Computed values

formula; symmetry; case; theory; remark; result; observed
cubic perovskite KMgF₃; -; substitutional aluminum on the magnesium site (AlMg), 1/7 substitution; PBEsol; -; "lattice constant a 4.009 Å; mean distance from the doped site to its 6 nearest neighbours 1.862 Å; change in volume per atom 1.869 %"; -
chalcopyrite CuInSe₂(110) slab; -; slab thickness = 6.2 Å; PBE; -; ionization energy 5.16 eV; CuInSe2 (I-42d): ionisation energy = 5.65 eV (single crystal, (011) face, photoelectron spectroscopy)
CrFeTe₂; #164; -; PBEsol; -; volume 18.5 Å³/atom; -
Na2CeYSe4; C2/m; (010) surface, 4.2 Å film; PBEsol; -; ionization energy 3.31 eV; -
SnSi₂Ge₃; #156; -; PET-OMAD-S (machine-learned potential); -; bulk modulus 64 GPa; -
Cd₂ZnS₃(100) slab; #5; slab thickness = 12.0 Å; PBEsol; -; electron affinity 4.34 eV; -
Co2NiCl5Br; Cm; -; r2SCAN0; doubtful: it includes the strain energy of another functional's geometry; energy of mixing from Ni3Cl5Br and Co3Cl5Br in the Cm structure 5.173 meV/atom; -
Si₃H; -; two-dimensional (2D) nanosheet, outermost H replaced by Cl; PBEsol; -; calculated smallest direct gap 1.466 eV; -
W₂GeSi₃(010) slab; #38; slab thickness = 6.9 Å; PBE; -; work function 4.33 eV; -
CsAgO; #139; -; PBEsol; -; "shear modulus (Hill average) 8.97 GPa; Young's modulus (Hill average) 23.99 GPa; elastic constant C11 40.63 GPa; elastic constant C12 17.17 GPa; elastic constant C13 14.74 GPa; elastic constant C33 46.20 GPa"; -
HfSn2S5Se; Cm; -; r2SCAN+D3(BJ); -; mean spacing of the layers 6.015 Å; -
SnSi₂CGe₂(010) slab; #8; slab thickness = 3.7 Å; LDA; -; electron affinity 4.23 eV; -
W₃Ge₂Si₄; #139; -; r2SCAN; -; density of states within about 0.4 eV of the Fermi level 0.152 states/eV per atom; -
Cu₂GaAlO₄(10-10) slab; #164; slab thickness = 7.6 Å; r2SCAN; doubtful: it includes the strain energy of another functional's geometry; surface energy 1.02 J/m2; -
Cd₂Zn₃S₅; #8; substitutional thallium on the cadmium site (TlCd) (site 1 of 2), 1/6 substitution; revPBE; doubtful: the moment doesn't fit the electron count, so bands are partly filled on this k-mesh; "net spin moment of the cell 0.778 μB; largest spin moment on one atom 0.170 μB"; -
Li₂Pd₂PtSN₈; #12; -; RPBE; doubtful: it includes the strain energy of another functional's geometry; formation energy 0.91 eV/atom; -
Ge2N2O; Cmc21; (010) surface, 11.7 Å film; LDA; -; ionization energy 6.94 eV; -
Li5TlIn; R3m; (11-20) surface, 6.8 Å film; PET-OMat-S (machine-learned potential); -; surface energy 0.60 J/m2; -
Zn₃CdSSeTe₂; #25; -; PBE; -; "density 5.176 g/cm³; mean distance to the nearest neighbour 2.520 Å; lattice constant a 4.264 Å; lattice constant b 8.461 Å; lattice constant c 6.001 Å; mean distance from Cd to its 4 nearest neighbours 2.698 Å"; -
wurtzite MgO; -; substitutional indium on the magnesium site (InMg), 1/18 substitution; PBEsol; -; substitution energy 3.93 eV; -
Mg₂ZnO₃; #164; neutral vacant zinc site (VZn), supercell of 24 atoms; PBE; -; "net spin moment of the cell 2 μB; largest spin moment on one atom 0.200 μB"; -
ZrCuInBi; #129; -; MACE-MPA-0 (machine-learned potential); -; formation energy -0.10 eV/atom; -
WMo₃S₂Se₆; #156; neutral selenium self-interstitial (Seᵢ), supercell of 36 atoms; PBE+D3(BJ); -; largest shift of a host atom 1.414 Å; -
beta-Nb₃Br₈; -; two-dimensional (2D) nanosheet, 2 ML; PW91; -; calculated smallest direct gap 0.233 eV; bulk Nb3Br8 (layer-dimerized low-temperature phase, R-3m): optical gap = 0.37 eV (single crystal, FTIR transmission spectroscopy)
W₂MoS₅Se; #8; two-dimensional (2D) nanosheet, 2 ML; PBE; doubtful; ionization energy 5.46 eV; -
Ti₂TaNbSi₄; #25; -; PBE; -; volume 15.3 Å³/atom; -
CaPbB₄C₄(100) slab; #97; slab thickness = 8.1 Å; PBE; -; "mean distance to the nearest neighbour 1.723 Å; distance between the film's outermost nuclei 6.950 Å; shortest distance between two atoms 1.432 Å"; -
Sr₃CaSe₄; #221; -; PBEsol; -; bulk modulus 47 GPa; -
luzonite-type InGa₃P₄; -; -; PET-OMAD-S (machine-learned potential); -; energy of mixing from InP and GaP in the F-43m structure 18.98 meV/atom; -
MgZn4S5; R3m; (11-20) surface, 5.8 Å film; PBEsol; doubtful: it includes the strain energy of another functional's geometry; surface energy 0.55 J/m2; -
Hf4N3; R3m; neutral N vacancy (site 1 of 3), 28-atom cell; PBE; -; density of states within about 0.4 eV of the Fermi level 0.445 states/eV per atom; -
TiAl3-type TaGa₃; -; -; PBEsol; -; "lattice constant a 3.792 Å; lattice constant c 8.659 Å"; a = 3.796, c = 8.704 Å (D022)